Simulation summary

According to revTPSS, WGe2 [Pnma] has an average volume per atom of 15.5 Å^3/atom.
At the hybrid DFT (HSE06) level, Zn2SiO4 phase II shows an average volume per atom of 11.4 Å^3/atom. Experiment gives Zn2SiO4 (R-3) a volume of 12.46 Å³/atom (diffraction).
At the DFT (r2SCAN) level, NaAu3O4 [Pm-3n] shows an average volume per atom of 13.0 Å^3/atom.
According to OFR2, orthorhombic Ag3Sb [Pmmn, orthorhombic] has an average volume per atom of 18.9 Å^3/atom. Measurements on it find a volume of 19.03 Å³/atom (diffraction).
At the r2SCAN+rVV10 level, tetragonal Bi2Cd [I4_122, tetragonal] shows an average volume per atom of 34.0 Å^3/atom.
According to r2SCAN+rVV10, rhombohedral SnInLi5 [R3m, rhombohedral] has an average volume per atom of 18.0 Å^3/atom.
According to r2SCANh, monoclinic Al2Mg2BaN4 [Cm, monoclinic] has an average volume per atom of 12.8 Å^3/atom.
At the DFT (r2SCAN) level, tetragonal Ir4Fe3 [I4/mmm, tetragonal] shows an average volume per atom of 13.4 Å^3/atom.
At the r2SCAN+rVV10 level, trigonal Al2SiTe [P-3m1, trigonal] shows an average volume per atom of 26.0 Å^3/atom.
According to r2SCAN+rVV10, cubic AlSb [F-43m, cubic] has an average volume per atom of 29.2 Å^3/atom. Experiment gives it a volume of 28.86 Å³/atom (diffraction).
According to DFT (r2SCAN), orthorhombic AlYSe3 [Pnma, orthorhombic] has an average volume per atom of 23.9 Å^3/atom.
At the DFT (r2SCAN) level, orthorhombic Ni2La2Li3 [Cmmm, orthorhombic] shows an average volume per atom of 23.5 Å^3/atom.
According to DFT (r2SCAN), DyAl [Pm-3m] has an average volume per atom of 23.0 Å^3/atom.
According to DFT (r2SCAN), Ag2SnTe2S [Cmc21] has an average volume per atom of 30.2 Å^3/atom.
At the PBE0 level, Dy2Pt2O7 [Fd-3m] shows an average volume per atom of 11.9 Å^3/atom.
According to hybrid DFT (HSE06), Al7BN8 [Cm] has an average volume per atom of 9.8 Å^3/atom.